compound	symmetry	theory	V/N [Å^3/atom]	observed
Y₂IrCuC	P4/mmm	r²SCAN	18.8	-
C₇H₃NO₅W	P2₁/c	r2SCAN+rVV10	13.6	-
K₈ThMo₆O₂₄	P-1	r²SCAN	16.7	volume 16.64 Å³/atom (293 K, diffraction)
YZn₄Si₂	Cmmm	r²SCAN	16.4	-
Ba2Zn4Ge3Si	P-4m2	r²SCAN	21.3	-
Mn₄CoRu	Cmmm	r²SCAN	13.2	-
FeBAs2O6	C2/c	r2SCAN+U+rVV10	12.7	-
SrAu₂SnGe	P4/nmm	r²SCAN	23.2	-
Ba₃Mn₃N₅	P-1	r²SCAN	17.1	-
WMn₂	P6₃/mmc	r²SCAN	13.2	-
Sr₁₆Cu₈O₁₆(BO₃)(CO₃)₇	P1	r²SCAN	12.5	-
Mn3SiS2F6	C2	r2SCAN+U	14.2	-
CsTl₂YF₆	R-3	r²SCAN	22.3	-
Ni₂ScTaO₆	R3	r2SCAN+U	10.9	-
Gd₄VO₄Se₄	C2/m	r²SCAN	19.5	-
ZrMn₂Ga₄	I4/mmm	r²SCAN	15.5	-
InTa₃(PO₄)₆	Pc	r²SCAN	13.7	-
AgTaBr₆	C2/m	r2SCAN+rVV10	29.5	-
TiVO4	P2/c	r2SCAN+U	10.0	-
SrPdGe2Si	I4mm	r²SCAN	19.9	-
RbLuO₂	P6₃/mmc	r²SCAN	16.2	RbLuO2 (R-3m): volume 15.98 Å³/atom (diffraction)
Ba₄Ga₃Sn	Pmm2	r²SCAN	36.8	-
LiCrO₃F	C2/m	r²SCAN	13.6	-
rhombohedral PdAl	-	r²SCAN	14.3	-
V₂MoPt	P4/mmm	r²SCAN	14.5	-
Cu₆Ge₅	C2/c	r²SCAN	14.8	-
Y6SnTe3Se2	C2/m	r2SCAN+rVV10	27.4	-
V3CrPt12	P4/mmm	r²SCAN	14.8	-
Ca₂Co₁₇	R-3m	r²SCAN	12.7	-
ordered PuI₀.₅Cl₁.₅	C2/m	r2SCAN+rVV10	33.6	-
BaLa₃Au₄	Pm	r²SCAN	28.8	-
Y₂RhSi₂	P4/mbm	r²SCAN	19.1	-